calcite CaCO$_{3}$ (R$\bar{3}$c) | GGA-PBEsol | calculated energy gap: 5.0 eV
tetragonal ordered Sn$_{0.5}$Si$_{0.5}$O$_{2}$ (I$\bar{4}$), same cell size and shape as GeSiO$_{4}$ | HSE03 | calculated energy gap: 4.7 eV
CoOsAl2 (P4/mmm) | LDA | calculated energy gap: 0.0 eV
trigonal ordered Sc$_{0.5}$In$_{0.5}$N (P3m1), (0001) biaxial strain, ε = +2.4% | HSE06 | calculated energy gap: 2.2 eV
B2 AuLu (Pm$\bar{3}$m) | AM05 | calculated energy gap: 0.0 eV [experiment: band gap = 0 eV (CsCl type, a metal, no gap)]
hexagonal KAu$_{2}$ (P6/mmm) | GGA-PBEsol | calculated energy gap: 0.0 eV
B3 AlSb | GGA-PBEsol | calculated energy gap: 1.1 eV [experiment: band gap = 1.63 eV (300 K, bulk)]
InAlN2 (P3m1) | GW (G0W0 from PBE) | calculated energy gap: 1.9 eV [experiment: Al0.5In0.5N (alloy, wurtzite, P63mc): optical gap = 2.56 eV (film, sputtered on sapphire, degenerate n-type 10^20-10^21 cm-3, Burstein-Moss shifted)]
Ru3Mo (P4/mmm), on the lattice of W3Mo | r²SCAN | calculated energy gap: 0.0 eV
trigonal CaAl$_{2}$Si$_{2}$ (P$\bar{3}$m1), same cell size and shape as SrAl$_{2}$Si$_{2}$ | LDA | calculated energy gap: 0.0 eV [experiment: unstrained CaAl2Si2 (CaAl2Si2 type, P-3m1): band gap = 0 eV (a metal, no gap)]
cubic ZnTe, (111) biaxial strain, ε = +1% | HSE06@PBE | calculated energy gap: 2.1 eV [experiment: unstrained ZnTe (F-43m): band gap = 2.39 eV (2 K)]
zinc-blende AlAs (F-43m), at 1 GPa | HSE06@PBE | calculated energy gap: 2.1 eV [experiment: AlAs (F-43m) at ambient pressure: band gap = 2.16 eV]
zinc-blende GaSb (F$\bar{4}$3m), (001) biaxial strain, ε = -2% | GGA-PBEsol (remark: doubtful: the gap is so narrow that the bands may be crossed or inverted) | calculated energy gap: 0.1 eV [experiment: unstrained GaSb (zincblende, F-43m): band gap = 0.81 eV (4 K)]
NaCl-type BaSe | GLLB-SC | calculated energy gap: 3.9 eV [experiment: band gap = 3.7 eV]
trigonal MgBe$_{2}$N$_{2}$ (P$\bar{3}$m1) | r²SCAN | calculated energy gap: 4.7 eV
antifluorite Li2S (Fm-3m) | LDA+SOC | calculated energy gap: 3.1 eV
cubic BAs (F-43m), +1.6% biaxial strain in the (111) plane, other dimensions held | BLYP | calculated energy gap: 1.4 eV [experiment: unstrained BAs (cubic, F-43m): band gap = 1.81 eV]
hexagonal Na$_{3}$P, (0001) biaxial strain, ε = -2% | HSE06@PBE | calculated energy gap: 1.2 eV
tetragonal HgAl$_{2}$Se$_{4}$ (I$\bar{4}$), same cell size and shape as HgAl$_{2}$S$_{4}$ | GGA-PBEsol | calculated energy gap: 1.6 eV
rock-salt CaS, (111) biaxial strain, ε = +0.8% | GGA-PBEsol | calculated energy gap: 2.2 eV [experiment: unstrained CaS (Fm-3m): band gap = 4.4 eV (indirect)]
tetragonal ordered AlAs$_{0.5}$Sb$_{0.5}$ (P$\bar{4}$m2), [001] axis strained by +2.4%, remaining dimensions unchanged | HSE06 | calculated energy gap: 1.4 eV
cubic ordered Nb$_{0.5}$Ta$_{0.5}$Mo (Fm$\bar{3}$m), same cell size and shape as NbWMo$_{2}$ | GGA-PBE | calculated energy gap: 0.0 eV
tetragonal NiSi$_{3}$P$_{4}$ (I$\bar{4}$2m), (001) biaxial strain, ε = +2% | GGA-PBEsol | calculated energy gap: 0.2 eV
Sr2PI (R-3m), on the lattice of Ca2PI | HSE06@PBE | calculated energy gap: 1.7 eV